First-principles data

compound, symmetry, system, observed, theory, remark, result
Cu2Cd2Zn5GeS10, "C2, #5", "neutral cadmium monovacancy, Cd-rich regime", -, r2SCAN+rVV10, -, E_form 2.17 eV
Zr3Ta2N4, P63/mmc, (10-15) surface, -, r2SCAN, -, γ_surf 2.18 J/m^2
Ca3Be4P4F2, "I4/mmm, #139", carriers: holes, -, HSE06, -, hole mass mh along the lowest-mass direction with the HSE06 hybrid functional 0.37 m0; assured HSE06 hole DOS effective mass 2.23 m0; p-type Fermi surface complexity factor calculated with the HSE06 hybrid functional 9.6; assured hole Fermi surface complexity factor (HSE06) 8.0; smallest HSE06-calculated vertical energy distance from the hole band to the next band near the VB edge 0.00 eV
Sr5In, "Pnma, #62", -, -, r2SCAN, -, magnetization M 0.14 μB per atom
Ca4Lu2O7, "R-3m, #166", -, -, r2SCAN, -, formation energy per atom -3.42 eV atom⁻¹
VS, Pmmn, -, VS (phase not stated): density 4.89 g/cm³ (specific gravity), r2SCAN, -, theoretical density 4.33 g/cm3; energy relative to competing phases 110 meV atom⁻¹; E_coh per atom 5.02 eV atom⁻¹
MgCu3, R3m, (11-20) surface, -, r2SCAN, -, γ_surf 1.42 J/m^2
B2 TiCo, "Pm-3m, #221", spin polarization neglected, "TiCo (Pm-3m): shear modulus 54 GPa, Young's modulus 143 GPa", r2SCAN, -, shear modulus 27.4 GPa; modulus of elasticity 78.6 GPa
GeAs4Se8, "F-43m, #216", -, -, r2SCAN+rVV10, -, bulk modulus K 40 GPa
ScHf9N12, "P2/m, #10", (10-1) facet, -, r2SCAN, -, γ_surf 1.84 J/m^2
Mo3Ga3Ge2As, "Fdd2, #43", -, -, r2SCAN+rVV10, the magnetic order is undecided, magnetization M 0.12 μB per atom
Th2O3Te, "P4/nmm, #129", -, -, HSE06, -, calculated smallest valence-to-conduction band separation at the same k-point 1.66 eV
Co3Si, "Fm-3m, #225", -, -, revTPSS, -, mean atomic volume 10.4 Å3/atom
Co4GaGe3, "R3, #146", "(11-20) facet, slab: large", -, r2SCAN, -, ΔE_ads(COOH) at the r²SCAN level -0.93 eV; ΔE_ads(HCOO) at the r²SCAN level -1.35 eV; r²SCAN relative adsorption energy ΔΔE_ads(COOH − HCOO) 0.42 eV
Ni17Al12Si20, I-43m, -, -, r2SCAN, -, mean atomic volume 13.3 Å3/atom
Ti11Mo5N15, "I4mm, #107", -, -, r2SCAN, -, magnetization M 0.00 μB per atom
3R-TaS2, R3m, -, "TaS2 (P63/mmc): formation enthalpy -354 kJ/mol (powder, Kubaschewski's thermochemical tables)", rev-vdW-DF2, -, formation energy per atom -1.13 eV atom⁻¹
Cs2NaGdHF5, "I4mm, #107", (100) facet, -, r2SCAN, -, γ_surf 0.36 J/m^2
Be2TiN2, "P6_3/mmc, #194", -, -, r2SCAN, -, bulk modulus K 249 GPa
NaLa3GeS3, "I4_132, #214", -, -, HSE06, -, calculated electronic band gap 0.21 eV
Ir3Pt5P3, "Pmmm, #47", (001) facet, -, r2SCAN, -, γ_surf 1.08 J/m^2
Ga2Al2Ge9SiO26, "P-1, #2", -, -, r2SCAN+rVV10, -, shear modulus 137 GPa; modulus of elasticity 347 GPa
SrPb2Cd2S3F4, "P-4m2, #115", -, -, r2SCAN, -, calculated smallest valence-to-conduction band separation at the same k-point 2.46 eV
Mg3ZnO4, "Pm-3m, #221", -, -, r2SCAN+rVV10, -, theoretical density 4.49 g/cm3; energy relative to competing phases 17 meV atom⁻¹; E_coh per atom 4.98 eV atom⁻¹
RbTa8B2Te8, "Pmn2_1, #31", -, -, r2SCAN, -, theoretical density 7.94 g/cm3; energy relative to competing phases -21 meV atom⁻¹; E_coh per atom 5.61 eV atom⁻¹; density of states at the Fermi level 0.45 per eV per atom
Ti3Tc2Ru, "Cmmm, #65", -, -, r2SCAN, -, mean atomic volume 14.6 Å3/atom
Rb31BaLaTi7O32, P1, (100) surface, -, r2SCAN, -, γ_surf 0.41 J/m^2
Mg3Ga4O9, "C2/m, #12", -, -, HSE06, -, formation energy per atom -2.28 eV atom⁻¹
Cd15Be4GaS20, "P1, #1", -, -, r2SCANh, -, formation energy per atom -0.87 eV atom⁻¹
Ca6IrGa2, "P-62m, #189", -, -, r2SCAN, -, formation energy per atom -0.37 eV atom⁻¹
Zr3Tl2B4, "P-3m1, #164", -, -, r2SCAN+rVV10, -, highest magnetic moment on any atom 0.11 Bohr magnetons; magnetization 0.07 T; Fermi-level spin polarization magnitude 25 %; energy advantage of parallel spin alignment over the best alternative arrangement 4 meV per magnetic atom
Mg6CdBi, P-6m2, -, -, PBEsol, -, theoretical density 4.12 g/cm3; density of states at the Fermi level 0.43 per eV per atom